Simulation summary

Q: What does rVV10 give for C6H7NO3 (space group P21/m) (at 1.5 GPa)?
A: The cell volume per atom is 8.4 Å^3/atom.
In experiments on C6H7NO3 (P21/m) at ambient pressure, the volume is 9.54 Å³/atom (200 K, diffraction).

Q: What does GGA-PBEsol give for ZrTa2Mo2C5 (space group C2/m) (+3% biaxial strain in the (100) plane)?
A: The cell volume per atom is 11.5 Å^3/atom.

Q: What does r²SCAN give for BaOsGeO6 (space group P-31c)?
A: The theoretical bandgap is 0.26 eV.

Task: estimate the PET-OMat-S (machine-learned potential) result for Zr2SeS (space group Aem2).
Answer: transverse sound velocity vt of the polycrystalline aggregate 2.189 km/s and Debye temperature (elastic) 271.5 K

Q: What does GGA-PBEsol give for the cesium iron fluoride Cs₂FeF₅ (space group P4/mmm, no. 123)?
A: The maximum local spin moment is 4.064 μB.

Q: What does GGA-PBEsol give for the magnesium zinc carbide MgZnC (space group P-43m, no. 215)?
A: The conduction-band effective mass is 1.14 m_e.

Q: What does WC give for high-temperature cubic Ni₃Sn?
A: The electronic DOS in a window of about ±0.2 eV centered on the Fermi energy is 0.684 states/eV per atom and the average electron speed at the Fermi level is 4.747 10⁵ m/s.

Task: estimate the GGA-PBEsol result for the lanthanum osmium gallium carbide LaOs₂Ga₂C (space group P4/mmm, no. 123).
Answer: electronic DOS in a window of about ±0.2 eV centered on the Fermi energy 0.522 states/eV per atom